With MACE-MPA-0 (machine-learned potential), we obtain for Ga2 In2 N5 Sc1 (R3m) a VRH shear modulus G of 42.38 GPa, an aggregate Young's modulus Y (VRH) of 113.7 GPa, a C11 of 196.7 GPa, a C12 of 85.53 GPa, a C13 of 69.38 GPa and a C33 of 234.1 GPa.
With DFT-HSE06, we obtain for Pd1 Pt6 Ti1 (P4/mmm) (+1% biaxial strain in the (001) plane) a lowest ω_opt(Γ) (< 0 if imaginary) of 87.79 1/cm.
With DFT-PBEsol, we obtain for Ag1 La1 O1 S1 (P4/nmm) a C33 of 99.03 GPa, a C44 of 36.49 GPa, a Poisson's ratio (Voigt–Reuss–Hill average) of 0.291, an aggregate compressional wave velocity V_P of 4.513 km/s, a shear sound speed (polycrystalline) of 2.450 km/s and an elastic Debye temperature θ_D of 310.9 K.
With DFT-r2SCAN, we obtain for Sc2Co (I4/mcm) a mass density of 4.463 g/cm^3, a mean nearest-neighbor separation of 2.701 Å, a unit-cell edge length a of 6.277 Å, a unit-cell parameter c of 5.623 Å and a Sc-site bond length averaged over the 15 nearest neighbours of 3.173 Å. As measured, it has a = 6.377, c = 5.618 Å (X-ray diffraction).
Calculations on Au1 S2 Sb1 (Pnma) with SevenNet-0+D3(BJ) (machine-learned potential) yield a ΔH_f of -0.2 eV per atom.
With BEEF-vdW, we obtain for Ba1 Si2 (P6/mmm) (+0.5% uniaxial strain along [11-20]) an electronic DOS in a window of about ±0.2 eV centered on the Fermi energy of 0.623 states/eV per atom, a mean carrier speed at the Fermi energy of 5.468 10⁵ m/s, a strain energy of -0.192 meV/atom and a uniaxial stress (tension positive) of -0.174 GPa.
Calculations on Zn1 Zr5 (P-62m) (+2.25% shear strain between [1-100] and [11-20]) with DFT (LDA) yield an electronic DOS in a window of about ±0.2 eV centered on the Fermi energy of 1.021 states/eV per atom.
Calculations on Br2 Cl2 Ge1 Na2 (Cmmm) (+3% uniaxial strain along [010]) with DFT-r2SCAN yield a d_max from Br to its first coordination shell of 3.063 Å and an average transverse strain of -0.461 %.
Calculations on Al1 Ga1 In2 Se6 (P1) (at 2 GPa) with DFT-r2SCAN yield an atomic volume of 26 Å3/atom.
With DFT-r2SCAN, we obtain for cubic CaZrF6 (+2.4% biaxial strain in the (001) plane) a calculated energy gap of 7.5 eV.
With DFT-HSE06, we obtain for Cl1 S2 Tl1 Zr1 (P21/m) a ΔH_f of -1.5 eV per atom.
Calculations on ZrAuZnSn (Pmmm) with DFT-r2SCAN yield an atomic volume of 19 Å3/atom.
With MACE-MPA-0 (machine-learned potential), we obtain for Ge1 O8 Zn6 (Fm-3m) a ΔH_f of -1.5 eV per atom.
Calculations on Nb5 Pt3 (Cmmm) with DFT-PBEsol (remark: without LO-TO splitting) yield a highest phonon wavenumber at q = 0 (without LO–TO splitting) of 242 1/cm.
With DFT-PBEsol, we obtain for B1 Ca1 Pd3 (P4mm) (+1.5% shear strain between [001] and [110]) a lowest ω_opt(Γ) (< 0 if imaginary) of 114.3 1/cm.
Calculations on La2ZnHg5Si2 (Amm2) with DFT-r2SCAN yield a mean separation ⟨d⟩ between mercury and its 4 closest neighbors of 2.765 Å.
With rVV10, we obtain for Hf1 Se1 Te1 (P3m1) an atomic volume of 29 Å3/atom.
Calculations on AgCrO2 (Cmcm) with MACE-MPA-0 (machine-learned potential) yield an atomic volume of 13 Å3/atom. As measured, AgCrO2 (R-3m) has a volume of 11.90 Å³/atom (diffraction).
With HISS+SOC, we obtain for ScSnO2 (R-3m) (on the lattice of InSnO2) a calculated energy gap of 0.0 eV.
Calculations on Hf1 Mn3 Ti2 V6 (Immm) (-2.4% biaxial strain in the (001) plane) with DFT-PBEsol yield an electronic DOS in a window of about ±0.4 eV centered on the Fermi energy of 1.023 states/eV per atom, a strain energy of 16.79 meV/atom and a mean in-plane stress (negative in compression) of -8.550 GPa.
Calculations on ScTaTi2P2 (I4mm) with PET-MAD-S 1.6 (machine-learned potential) yield an atomic volume of 15 Å3/atom.
With DFT-PBEsol, we obtain for H1 Na1 Te1 (C2) an atomic volume of 31 Å3/atom.
With SG4, we obtain for In4 Sn1 (C2/m) an atomic volume of 26 Å3/atom.
Calculations on ordered Ba2Sb0.5As0.5 (P4/mmm) with DFT-r2SCAN yield a mass density of 4.763 g/cm^3, a mean nearest-neighbor separation of 3.437 Å, a unit-cell edge length a of 5.685 Å, a unit-cell parameter c of 8.046 Å and a Ba-site bond length averaged over the 10 nearest neighbours of 3.806 Å.